First-principles data

[DFT-PBEsol] Ca2AuGaSe4 [I-42m]: calculated band gap = 0.7 eV
[DSH] tetragonal ScK₂H₅ [P4/mmm, no. 123]: calculated band gap = 5.7 eV
[PBE0] tetragonal InCuMg₂Se₄ [I4̄, no. 82], under an applied pressure of 6 GPa: calculated band gap = 2.9 eV
[DFT (r2SCAN)] monoclinic Ni₂Ru₃Mo₅ [Cm, no. 8]: calculated band gap = 0.0 eV
[hybrid DFT (HSE06)] orthorhombic PbNb₅ [Cmmm, no. 65], -1% isotropic strain within the (010) plane: calculated band gap = 0.0 eV
[HSE06+D3] monoclinic GeH₃F [P2₁/c, no. 14]: calculated band gap = 7.1 eV
[HSEsol] monoclinic Al₅Ga₃PAs₇ [Pm, no. 6], +1.6% [001] uniaxial strain: calculated band gap = 1.8 eV
[PBEsol+DMFT] tetragonal MnRb₂H₄ [I4/mmm, no. 139] (remark: not the ground state): calculated band gap = 0.0 eV
[mTASK] NbRh4Al5 [P4/mmm]: calculated band gap = 0.0 eV
[AM05] Li5HCl4 [I4/mmm], -1% uniaxial strain along [110]: calculated band gap = 4.6 eV
[hybrid DFT (HSE06)] orthorhombic HfAgScS₄ [Imma, no. 74]: calculated band gap = 1.6 eV
[DSH] monoclinic C₁₀H₁₆N₄O₄ [P2₁/c, no. 14]: calculated band gap = 7.1 eV
[DD-r2SCANH] tetragonal ZrSrO₃: calculated band gap = 6.0 eV
[r2SCAN+SOC] tetragonal CuAuPd₆ [P4/mmm, no. 123], +1.2% [001] uniaxial strain: calculated band gap = 0.0 eV
[DFT-PBEsol] CaAu4In2Sn [R-3m]: calculated band gap = 0.0 eV
[MGGAC] monoclinic Al₅Ni₃Pt₂ [C2/m, no. 12], +3% isotropic strain within the (001) plane: calculated band gap = 0.0 eV
[WC] hexagonal CdTe: calculated band gap = 0.7 eV [measured: CdTe (P63mc): band gap = 1.47 eV (film, UV-Vis absorption)]
[SCAN+rVV10] orthorhombic ordered Ta₀.₂₅Nb₀.₇₅S₂ [Imm2, no. 44]: calculated band gap = 0.0 eV
[HSE06@PBE] stishovite (SiO₂): calculated band gap = 7.5 eV [measured: optical gap = 8.75 eV (single crystal, 290 K, optical absorption threshold)]
[r2SCAN+D4] beta-acetonitrile (C2H3N) [Cmc21], at 1 GPa: calculated band gap = 6.6 eV
[hybrid DFT (HSE06)] tetragonal CuNpPO [P4/nmm, no. 129], +0.8% [001] uniaxial strain: calculated band gap = 0.0 eV
[hybrid DFT (HSE06)] tetragonal Sc₂Sr₂O₅ [P4/mmm, no. 123], -2% [100] uniaxial strain: calculated band gap = 3.5 eV
[DFT-PBEsol] KSn2As2 [R-3m]: calculated band gap = 0.0 eV
[hybrid DFT (HSE06)] tetragonal AlAuSe₂ [I4̄2d, no. 122]: calculated band gap = 1.1 eV
[SCAN] CrVO4-type PVO4 [Cmcm], spins up-up-down-down: calculated band gap = 1.0 eV
[r2SCAN+rVV10] tetragonal AgRbF₃ [I4/mcm, no. 140]: calculated band gap = 0.0 eV
[DFT-PBEsol] rhombohedral GaSc₃Se₃S₃ [R3, no. 146], using the Sc₃InSe₃S₃ cell parameters: calculated band gap = 0.7 eV
[TM] monoclinic Zn₃Hg₂SnTe₆ [C2, no. 5]: calculated band gap = 0.0 eV
[DFT-PBEsol] α-Zn₃P₂: calculated band gap = 0.2 eV [measured: band gap = 1.5 eV]
[hybrid DFT (HSE06)] orthorhombic K₂S₃ [Cmc2₁, no. 36], +0.8% [100] uniaxial strain: calculated band gap = 2.3 eV
[hybrid DFT (HSE06)] NiTiO3 [Pnma]: calculated band gap = 3.4 eV
[DFT (r2SCAN)] tetragonal Ni₃Ir₂CoSi₆ [P4mm, no. 99]: calculated band gap = 0.0 eV